{"formula": "CdNaSb", "sg": "Pnma, #62", "case": "+2.4% equibiaxial strain in (100)", "xc": "SevenNet-0 (machine-learned potential)", "cell volume per atom [Å³ per atom]": 28.5}
{"formula": "FePt", "sg": "R-3m, #166", "case": "-1% equibiaxial strain in (0001)", "xc": "GGA-PBEsol", "remark": "not the ground state", "cell volume per atom [Å³ per atom]": 13.2, "observed": "unstrained FePt (P4/mmm): volume 13.80 Å³/atom (diffraction)"}